{"formula": "orthorhombic Li3Mg2Ni2RuO8", "sg": "Cmm2, #35", "xc": "r2SCAN+U", "maximum on-site magnetic moment [μB]": 1.63, "spontaneous magnetization [T]": 0.00, "lowest energy among non-FM spin configurations, referenced to FM [meV per magnetic atom]": -62}
{"formula": "tetragonal Mn2AlGe", "sg": "I4/mmm, #139", "xc": "r2SCAN", "maximum on-site magnetic moment [μB]": 3.23, "spontaneous magnetization [T]": 0.00, "magnitude of the spin polarization at the Fermi level [%]": 0.00, "lowest energy among non-FM spin configurations, referenced to FM [meV per magnetic atom]": -111}
{"formula": "hexagonal FeSb3O6", "sg": "P6_3/mmc, #194", "xc": "r2SCAN+U+rVV10", "maximum on-site magnetic moment [μB]": 3.91, "spontaneous magnetization [T]": 0.00, "lowest energy among non-FM spin configurations, referenced to FM [meV per magnetic atom]": -68}
{"formula": "FeAlW2O6F6", "sg": "R3", "xc": "r2SCAN+U+rVV10", "maximum on-site magnetic moment [μB]": 4.05, "spontaneous magnetization [T]": 0.00, "lowest energy among non-FM spin configurations, referenced to FM [meV per magnetic atom]": -7.3}
{"formula": "FeOCl", "sg": "Pca21", "xc": "r2SCAN+U", "maximum on-site magnetic moment [μB]": 3.74, "spontaneous magnetization [T]": 0.00, "lowest energy among non-FM spin configurations, referenced to FM [meV per magnetic atom]": -192}
{"formula": "GeIrF8", "sg": "P3121", "xc": "r2SCAN+rVV10", "remark": "the magnetic order is undecided", "maximum on-site magnetic moment [μB]": 0.44, "spontaneous magnetization [T]": 0.03, "lowest energy among non-FM spin configurations, referenced to FM [meV per magnetic atom]": -1}
{"formula": "orthorhombic lanthanum titanium trioxide", "lab value": "ordered moment = 0.46 μB (orthorhombically distorted perovskite, for Ti, neutron scattering); LaTiO3 (phase not stated): saturation moment per atom = 0.0014 μB (4.2 K, weak ferromagnet)", "xc": "r2SCAN+U", "maximum on-site magnetic moment [μB]": 0.65, "spontaneous magnetization [T]": 0.00, "lowest energy among non-FM spin configurations, referenced to FM [meV per magnetic atom]": -7}
{"formula": "monoclinic K9Co7O16", "sg": "C2, #5", "xc": "r2SCAN+U", "maximum on-site magnetic moment [μB]": 2.89, "spontaneous magnetization [T]": 0.14, "lowest energy among non-FM spin configurations, referenced to FM [meV per magnetic atom]": -207}
{"formula": "Cr6Pt", "sg": "I4/mmm", "xc": "r2SCAN", "maximum on-site magnetic moment [μB]": 2.88, "spontaneous magnetization [T]": 0.00, "magnitude of the spin polarization at the Fermi level [%]": 0.00}
{"formula": "cubic Mn3SnC", "sg": "Pm-3m, #221", "lab value": "ordered moment = 2.5 μB (cubic antiperovskite, for Mn, 6 K, neutron powder diffraction), saturation moment per atom = 0.42 μB (perovskite, ferromagnetic, per Mn atom)", "xc": "r2SCAN", "maximum on-site magnetic moment [μB]": 3.04, "spontaneous magnetization [T]": 0.00, "magnitude of the spin polarization at the Fermi level [%]": 0.00, "lowest energy among non-FM spin configurations, referenced to FM [meV per magnetic atom]": -86}
{"formula": "triclinic CoVO3", "sg": "P-1, #2", "xc": "r2SCAN+U", "maximum on-site magnetic moment [μB]": 2.53, "spontaneous magnetization [T]": 0.00, "lowest energy among non-FM spin configurations, referenced to FM [meV per magnetic atom]": -24}
{"formula": "hexagonal FeCo3Ni2", "sg": "P-62m, #189", "xc": "r2SCAN", "maximum on-site magnetic moment [μB]": 2.93, "spontaneous magnetization [T]": 1.68, "magnitude of the spin polarization at the Fermi level [%]": 66, "lowest energy among non-FM spin configurations, referenced to FM [meV per magnetic atom]": 118}
{"formula": "triclinic Zn2MnWS6", "sg": "P1, #1", "xc": "r2SCAN+rVV10", "remark": "the magnetic order is undecided", "maximum on-site magnetic moment [μB]": 3.47, "spontaneous magnetization [T]": 0.10, "magnitude of the spin polarization at the Fermi level [%]": 67, "lowest energy among non-FM spin configurations, referenced to FM [meV per magnetic atom]": -6}
{"formula": "monoclinic Ti3S4F", "sg": "C2/m, #12", "xc": "r2SCAN+rVV10", "maximum on-site magnetic moment [μB]": 0.55, "spontaneous magnetization [T]": 0.00, "magnitude of the spin polarization at the Fermi level [%]": 0.00, "lowest energy among non-FM spin configurations, referenced to FM [meV per magnetic atom]": -6}
{"formula": "tetragonal SrYCuFeO5", "sg": "P4mm, #99", "xc": "r2SCAN+U", "maximum on-site magnetic moment [μB]": 3.72, "spontaneous magnetization [T]": 0.00, "lowest energy among non-FM spin configurations, referenced to FM [meV per magnetic atom]": -127}
{"formula": "orthorhombic Cr14Ni3Al4B14", "sg": "Cmmm, #65", "xc": "r2SCAN", "maximum on-site magnetic moment [μB]": 0.70, "spontaneous magnetization [T]": 0.00, "magnitude of the spin polarization at the Fermi level [%]": 0.00, "lowest energy among non-FM spin configurations, referenced to FM [meV per magnetic atom]": -4}